First-principles data

According to r2SCANh, NaCuHf(CN2)3 in P63 has a volume of 13.0 Å³/atom.
At the r²SCAN level, U2BC in C2/m shows a net moment of 0.00 μB/atom.
According to GGA-PBE, TiMo4B15 in R3m has a net moment of 0.00 μB/atom.
At the r²SCAN level, NaLaTc2O6 in Pmc21 shows a calculated least direct gap of 1.39 eV.
According to r2SCAN+rVV10, ordered Mg0.2Zn0.8Te in I-4 has a net moment of 0.00 μB/atom.
At the PET-OMat level, InVF6 in Imma shows a rise of pressure for each kelvin at fixed volume and 300 K by a learned potential of 0.03 MPa/K.
According to r²SCAN, Li2CoF6 in P42/mnm has a spin polarisation of a current along its best direction of 0.0 %, a largest altermagnetic splitting of 0.00 eV, a mean altermagnetic splitting of 0.000 eV and a lead of the best altermagnetic order over the best other of -1.4 meV per magnetic atom.
According to r2SCAN+rVV10, Ge2O3Cl2 in R-3 has an energy of formation of -1.48 eV/atom.
At the r2SCAN+rVV10 level, cubic K2ReCl6 shows a calculated least direct gap of 1.92 eV.
At the r²SCAN level, AcNi2Al5 in Immm shows a volume of 17.6 Å³/atom.
At the r2SCAN+rVV10 level, rock salt MnTe shows a density of 6.24 g/cm³. When MnTe (hexagonal, P63/mmc) is measured, the density is 6 g/cm³ (298 K).
According to optB86b-vdW, NaSbO3 in C2/m has a volume of 13.9 Å³/atom. Experimentally, NaSbO3 (R-3) has a volume of 12.92 Å³/atom (diffraction).